r2SCAN+rVV10, for the best-conducting or the mean polarisation run on hexagonal osmium monoboride finished: lowest plasmon energy for the electric field along the most conductive direction or averaged over directions = 1.60 eV
r2SCAN+rVV10 run on thallium perrhenate [I4_1/a] finished: min. optical phonon freq. (Γ point) = 40 cm⁻¹, ω_max(Γ) with LO–TO splitting = 985 cm⁻¹, lowest principal value of static ε_r = 9.09
r2SCAN run on TlPaO4 [P4/nbm] (remark: without LO-TO splitting) finished: highest phonon wavenumber at q = 0 (without LO–TO splitting) = 623 cm⁻¹
HSE06 run on low-temperature monoclinic barium bismuthate [P2_1/c] finished: calculated direct band gap = 1.79 eV, calculated band-gap energy (incl. SOC) = 0.60 eV
r2SCAN with independent particles and HSE06's gap, at 282 nm run on silicon dibromide [Pnma], gap: HSE06, wavelength: 282, thickness: 500 finished: refractive index at 282 nm = 2.16, birefringence at 282 nm = 0.686
r2SCAN run on yttrium niobate [I4_1/amd] finished: V/N = 15 A^3/atom; vs observed: YNbO4 (C2/c): volume 12.36 Å³/atom (diffraction)
r2SCAN, from the optical spectrum run on TaSeS [P3m1] finished: intraband plasma frequency = 4.67 eV
PBEsol run on CuBS2 [I-42d], temperature: 300 finished: gain in phonon thermal conductivity at 300 K when every element is monoisotopic, calculated with PBEsol = 1.5 %
HSE06 run on LiMnBr4 [P2_1/c] finished: magnetic moment = 0.7 μ_B/atom
r2SCAN run on Sc2ZnSn [Fm-3m] (remark: the magnetic order is undecided) finished: magnetic moment = 0.0 μ_B/atom
r2SCAN with independent particles and HSE06's gap, where absorption reaches 1 per μm run on CsNb2HO5 [Pna2_1], gap: HSE06, wavelength: 589, thickness: 500 finished: threshold energy hν for an absorption coefficient of 1 per micron = 3.77 eV
r2SCAN+U run on Mg3MoO6 [R3] finished: shear modulus of elasticity = 79.8 GPa, Young's modulus = 203 GPa